Calculated properties

Within MS2, AlBAs2 (space group P-4m2) is found to have a calculated E_gap of 1.05 eV. Within DFT (r2SCAN), cubic boron arsenide (space group F-43m) (under biaxial strain of +2.4% in the (110) plane) is found to have a calculated E_gap of 1.21 eV. In the lab, unstrained BAs (F-43m) shows a band gap of 1.8 eV (approximate value). Within HSE06+D3(BJ), Al3PAs2 (space group P3m1) is found to have a calculated E_gap of 2.07 eV. Cu3Au-type PdCu3 (under biaxial strain of +1.6% in the (001) plane) was studied in WC, where its calculated E_gap equals 0.00 eV. Experimentally, unstrained PdCu3 (Fm-3m) has a band gap of 0 eV (a metal, no gap). Within optB88-vdW, LaCu2 (space group P6/mmm) is found to have a calculated E_gap of 0.00 eV. NaNCO (space group R3m) (pressurized to 2 GPa) was studied in GW (G₀W₀@PBE), where its calculated E_gap equals 7.75 eV. Within WC, copper (Cu) (under biaxial strain of -1.6% in the (001) plane) is found to have a calculated E_gap of 0.00 eV. When unstrained Cu (Fm-3m) is measured, the band gap is 0 eV (a metal, no gap). Ta2NbN3 (space group R32) (under biaxial strain of +2.4% in the (0001) plane) was studied in hybrid DFT (HSE06), where its calculated E_gap equals 0.00 eV. rock-salt SrS (space group Fm-3m) (at 6 GPa) was studied in DFT-PBEsol, where its calculated E_gap equals 2.04 eV. As measured, SrS (rock salt, Fm-3m) at ambient pressure has a band gap of 4.3 eV (indirect). TaW2MoC4 (space group Pmm2) was studied in DFT-PBEsol, where its calculated E_gap equals 0.00 eV. SrSn3Te4 (space group Pm-3m) was studied in PBE0 (remark: doubtful: the run may have ended in a false, metastable or unconverged electronic or spin state), where its calculated E_gap equals 0.00 eV. zinc selenide (ZnSe) (under biaxial strain of -1.6% in the (001) plane) was studied in PBE+D3, where its calculated E_gap equals 1.30 eV. In the lab, unstrained ZnSe (zincblende, F-43m) shows a band gap of 2.67 eV. ZnAlInSe4 (space group I-4) was studied in PBE0@PBE, where its calculated E_gap equals 3.06 eV. strontium fluoride (SrF2) (space group Fm-3m) (constrained to the BaF2 lattice) was studied in HSE06@PBE, where its calculated E_gap equals 8.14 eV. aluminum arsenide (AlAs) (under biaxial strain of -1.5% in the (001) plane) was studied in hybrid DFT (HSE06), where its calculated E_gap equals 2.08 eV. When unstrained AlAs (cubic, F-43m) is measured, the band gap is 2.16 eV (indirect). ordered In0.5Al0.5P0.5As0.5 (space group P3m1) (under biaxial strain of +1.5% in the (0001) plane) was studied in HSE06@PBE, where its calculated E_gap equals 1.85 eV. Within PBE0@PBE, BGa2AlN4 (space group P-42m) is found to have a calculated E_gap of 4.97 eV. Within HSE06@PBE, InAl2P2As (space group I-4m2) is found to have a calculated E_gap of 2.17 eV. BN (space group F-43m) (at 10 GPa) was studied in GW (G₀W₀@PBE), where its calculated E_gap equals 6.09 eV. In experiments on BN (cubic, F-43m) at ambient pressure, the band gap is 6.0 eV. Within HSEsol, distrontium silicide (Sr2Si) (space group Pnma) is found to have a calculated E_gap of 0.73 eV. Within DFT-PBEsol, 2H-zinc sulfide (uniaxial [0001] strain of +0.5%) is found to have a calculated E_gap of 2.13 eV. Experimentally, unstrained ZnS (P63mc) has a band gap of 3.87 eV. Within DFT (LDA), osmium dioxide (OsO2) (space group P4_2/mnm) (constrained to the RhO2 lattice) is found to have a calculated E_gap of 0.00 eV. Within HSE06@PBE, ordered In0.5Al0.5N (space group I-42d) is found to have a calculated E_gap of 2.50 eV. Measurements on In0.5Al0.5N (alloy, wurtzite, P63mc) find an optical gap of 2.56 eV (film, sputtered on sapphire, degenerate n-type 10^20-10^21 cm-3, Burstein-Moss shifted). ordered Al0.5In0.5Sb (space group P-4m2) was studied in PBEsol0, where its calculated E_gap equals 1.86 eV.